HSE06 run on ScLiSSe (space group R3m) finished: calculated VBM–CBM gap = 2.44 eV
PBEsol run on HfNb2Mo (space group P4/mmm), sheared by +4.5% between the [001] and [100] axes finished: calculated VBM–CBM gap = 0.00 eV
r2SCAN run on FeTaO4 (space group I-4m2) finished: calculated VBM–CBM gap = 2.06 eV
LDA run on YAu2Ge2 (space group I4/mmm) finished: calculated VBM–CBM gap = 0.00 eV
HISS run on Be5Zr (space group P6/mmm) finished: calculated VBM–CBM gap = 0.00 eV
HSE06 run on Nb2PbC (space group P6_3/mmc) finished: calculated VBM–CBM gap = 0.00 eV
DD-r²SCANH run on ordered Ga0.8Al0.2P0.8As0.2 (space group I-4m2) finished: calculated VBM–CBM gap = 2.25 eV
HSE06 run on GeSe (space group I4/m) finished: calculated VBM–CBM gap = 1.54 eV [observed: GeSe (orthorhombic, Pnma): band gap = 1.16 eV]
HSE06 run on Sr2TiO4 (space group Pbam), with the lattice vectors of Sr2HfO4 finished: calculated VBM–CBM gap = 4.18 eV [observed: unstrained Sr2TiO4 (I4/mmm): band gap = 3.52 eV (powder, 295 K, diffuse reflectance)]
PBEsol+DMFT run on TiIr (space group Cmcm), with the lattice vectors of VIr finished: calculated VBM–CBM gap = 0.00 eV [observed: unstrained TiIr (phase not stated): band gap = 0 eV (a metal, no gap)]
r2SCAN run on Mg3ZrSc2Pd6 (space group Immm) finished: calculated VBM–CBM gap = 0.00 eV
r2SCAN run on Nb5CN4 (space group P-6m2) finished: calculated VBM–CBM gap = 0.00 eV